TaS2 (P63/mmc): theory against experiment

Formation energy. Calculations give -1.159 eV/atom with DFT-LDA, -1.182 eV/atom with r2SCAN+rVV10, -1.065 eV/atom with GGA-PBE and -1.2 eV/atom with r²SCAN. Measurements give -354 kJ/mol, or -1.223 eV/atom (formation enthalpy, powder, Kubaschewski's thermochemical tables).

Plasma energy. Calculations give 3.32 eV with a sum over the Fermi surface (r2SCAN on LDA's structure, without spin-orbit coupling), 2.11 eV with r2SCAN, from the optical spectrum, 2.11 eV with r2SCAN, from the Fermi surface and 2.13 eV with r2SCAN+rVV10. Experiment gives 2.98 eV (roughly, in the basal plane, from the integrated optical conductivity, on a single crystal).

Volume. Calculations give 20.51 Å³/atom with r²SCAN, 21.32 Å³/atom with r2SCAN+rVV10, 22.57 Å³/atom with GGA-PBE and 17.83 Å³/atom with DFT-LDA. Experiment gives 19.18 Å³/atom (diffraction).